DFT results

formula & space group & system & functional & remark & result & observed \\
\hline
Ag$_2$BeBr$_4$ & I-42m, tetragonal & - & HSE06 & - & calculated smallest direct gap 3.841 eV & - \\
Sn$_2$CN$_4$ & Aea2, orthorhombic & - & PET-OMat-S (machine-learned potential) & - & volume 19.7 Å³/atom & - \\
KNa3SiCN4 & Cm & - & PET-OMat-S (machine-learned potential) & - & bulk modulus 32 GPa & - \\
Au2In2TeSe3 & C2 & - & PBEsol & - & mean electron mass 0.18 m_e & - \\
AgHTe & P2$_1$/m, monoclinic & fixed NaHTe cell & MACE-MPA-0 (machine-learned potential) & without LO-TO splitting & top optical phonon 1767 cm-1 & - \\
InAg$_3$Sr$_2$ & Cm, monoclinic & under 3 GPa pressure & rev-vdW-DF2 & - & volume 25.1 Å³/atom & - \\
ordered Sc$_{0.5}$In$_{0.25}$Al$_{0.25}$N & P4mm, tetragonal & +1.5% biaxial strain parallel to (001) & PBEsol & - & volume 11.1 Å³/atom & - \\
Sn$_2$PtBa & R-3m, rhombohedral & - & r2SCAN & - & phonon-limited resistivity at 300 K 22.9 μΩ cm & - \\
1T-PtS2 & P-3m1 & at 3 GPa & PET-OMat-S+D3(BJ) (machine-learned potential) & - & volume 16.5 Å³/atom & PtS2 (P-3m1) at ambient pressure: volume 18.26 Å³/atom (diffraction) \\
Ga$_2$IrSc & Cmcm, orthorhombic & under 1.5 GPa pressure & r2SCAN & - & volume 16.5 Å³/atom & - \\
Be$_4$RbAs$_3$ & P4/mmm, tetragonal & - & PBEsol & - & lowest optical phonon at the zone centre (negative if imaginary) 64.98 cm⁻¹ & - \\
CaP$_4$ & P2$_1$/c, monoclinic & - & r2SCAN & - & mean electron mass 0.82 m_e & - \\
MgTi$_2$LaC & P4/mmm, tetragonal & - & PBEsol & - & energy of formation 0.00 eV/atom & - \\
MgCd2SeTe2 & C2 & - & PBEsol & - & lattice constant a 7.505 Å; lattice constant b 4.452 Å; lattice constant c 10.11 Å; density 5.734 g/cm³; mean distance to the nearest neighbour 2.737 Å; mean distance from Se to its 4 nearest neighbours 2.687 Å & - \\
Ag2CdVS2Te2 & Fmm2 & - & PBEsol+SOC & - & density of states within about 0.2 eV of the Fermi level 0.385 states/eV per atom; largest spin moment on one atom 1.157 μB; largest orbital moment on one atom, in size 0.049 μB & - \\
Al$_4$Pd$_2$YBa & Amm2, orthorhombic & - & HSE06 & - & density of states within about 0.2 eV of the Fermi level 0.425 states/eV per atom; shear modulus (Hill average) 30.32 GPa; Young's modulus (Hill average) 78.64 GPa; Poisson's ratio (Hill average) 0.297; longitudinal speed of sound in a polycrystal 4.462 km/s; transverse speed of sound in a polycrystal 2.397 km/s & - \\
ordered Mg$_{0.125}$Zn$_{0.875}$O & P3m1, trigonal & +3% biaxial strain parallel to (0001) & PBEsol & without LO-TO splitting & top optical phonon 515 cm-1 & - \\
spinel Rh$_2$CdO$_4$ & - & - & optB88-vdW & - & calculated band gap 0.87 eV & - \\
Ga$_3$AgBa & I4mm, tetragonal & under biaxial strain of +2.4% in the (001) plane, other dimensions fixed & HSE06 & without LO-TO splitting & top optical phonon 159 cm-1 & - \\
Cs2LiYI6 & Fm-3m & - & SevenNet-0 (machine-learned potential) & without LO-TO splitting & top optical phonon 150 cm-1 & - \\
ordered W$_{0.75}$Mo$_{0.25}$ & Fm-3m, cubic & - & r2SCAN+SOC & - & calculated band gap 0.00 eV & - \\
ordered Cs$_{0.5}$Na$_{0.5}$H & R3m, rhombohedral & - & PBEsol+D4 & - & lowest optical phonon at the zone centre (negative if imaginary) 60.74 cm⁻¹; mean electronic relative permittivity 3.648; long-wavelength refractive index (mean over directions) 1.910; birefringence (extraordinary less ordinary index) 0.066 & - \\
V$_6$C$_3$N$_2$ & C2/m, monoclinic & - & PET-OMAD-S (machine-learned potential) & - & shear modulus (Hill average) 143.7 GPa; Young's modulus (Hill average) 363.1 GPa; Poisson's ratio (Hill average) 0.263; longitudinal speed of sound in a polycrystal 8.640 km/s; transverse speed of sound in a polycrystal 4.897 km/s; elastic Debye temperature 770.5 K & - \\
TiZnN$_2$ & I-42d, tetragonal & under biaxial strain of +4.5% in the (001) plane, other dimensions fixed & HSE06 & - & calculated band gap 2.87 eV & - \\
ordered Sr$_{0.75}$Ca$_{0.25}$Br$_2$ & I4/mmm, tetragonal & +3% strain applied along the [001] axis & WC & without LO-TO splitting & top optical phonon 167 cm-1 & - \\
CoRhMo$_2$ & Pmmm, orthorhombic & - & PET-OMat-S (machine-learned potential) & without LO-TO splitting & top optical phonon 231 cm-1 & - \\
Al$_3$AgAs$_2$Te$_2$ & P-4m2, tetragonal & -0.8% biaxial strain parallel to (100) & r2SCAN & - & volume 26.3 Å³/atom & - \\
ordered In$_{0.2}$Ga$_{0.8}$P$_{0.4}$Sb$_{0.6}$ & R3m, rhombohedral & - & PET-MAD-S 1.6 (machine-learned potential) & - & shear modulus (Hill average) 32.64 GPa; Young's modulus (Hill average) 82.08 GPa; elastic constant C11 103.4 GPa; elastic constant C12 34.44 GPa; elastic constant C13 28.47 GPa; elastic constant C33 118.1 GPa & - \\
BiBa & P-6m2, hexagonal & - & r2SCAN & - & density 6.257 g/cm³; mean distance to the nearest neighbour 3.400 Å; lattice constant a 5.526 Å; lattice constant c 6.952 Å; mean distance from the Bi site to its first shell of neighbours 3.165 Å & - \\
Mg2Zn2SnGeO8 & C2/m & - & PBEsol & - & hole mass (harmonic mean over directions) 1.672 m_e; shear modulus (Hill average) 75.09 GPa; Young's modulus (Hill average) 193.8 GPa; highest zone-centre vibration of the computed cell 659.2 cm⁻¹; energy of mixing from MgZnSnO4 and MgZnGeO4 in the Imma structure 9.205 meV/atom; Poisson's ratio (Hill average) 0.290 & - \\
HfTe & I41md & +4.5% shear strain between [110] and [001] & r2SCAN & - & energy relative to the unstrained cell 7.204 meV/atom; shear stress 2.311 GPa & - \\
Ti3Co2PtGe3 & R32 & - & PBEsol & - & calculated band gap 0.00 eV & - \\